Calculated properties

Mo5Ge3 (space group I4/mcm) (+2.25% shear strain between [100] and [001]) was studied in DFT-HSE06, where its density of states N(E) averaged over approximately EF ± 0.4 eV equals 0.482 states/eV per atom, its energy relative to the unstrained structure equals 2.314 meV/atom and its τ_shear equals 2.222 GPa.
W5NbTa2 (space group #65) was studied in rev-vdW-DF2, where its density of states N(E) averaged over approximately EF ± 0.4 eV equals 0.535 states/eV per atom.
Ni7Ge3Si (space group P-6m2) was studied in GAM, where its density of states N(E) averaged over approximately EF ± 0.4 eV equals 0.519 states/eV per atom.
Within vdW-DF3-opt1, MoNb2O8 (space group #12) is found to have a density of states N(E) averaged over approximately EF ± 0.4 eV of 0.174 states/eV per atom.
NiBaSi (space group #198) (in the unit cell of BaPdSi) was studied in DFT-PBEsol, where its density of states N(E) averaged over approximately EF ± 0.4 eV equals 0.419 states/eV per atom.
Mn2BaGe2 (space group #139) (AFM, alternating (110) planes) was studied in DFT-PBEsol, where its density of states N(E) averaged over approximately EF ± 0.4 eV equals 1.031 states/eV per atom, its maximum atom-resolved spin moment equals 2.507 μB and its total energy relative to the ferromagnetically initialized calculation equals 207.6 meV per Mn atom. In the lab, Mn2BaGe2 (I4/mmm) shows an ordered moment of 3.6 μB (for Mn, 2 K, neutron diffraction).
Within DFT-HSE06, Fe2WNb3 (space group #123) (ferromagnetic) is found to have a density of states N(E) averaged over approximately EF ± 0.4 eV of 0.561 states/eV per atom, a spin polarization near the Fermi level of 20.38 % and a maximum atom-resolved spin moment of 2.748 μB.
Within r2SCAN+D3(BJ), VMo3S2Se6 (space group #6) is found to have a density of states N(E) averaged over approximately EF ± 0.4 eV of 0.285 states/eV per atom.